In experiments on bulk SiO2 (P42/mnm), the optical gap is 8.75 eV (single crystal, 290 K, optical absorption threshold).
Task: estimate the HSE06@PBE result for rutile-type SiO2(110) surface (11.9 Å thick).
Answer: calculated minimum direct band gap 6.074 eV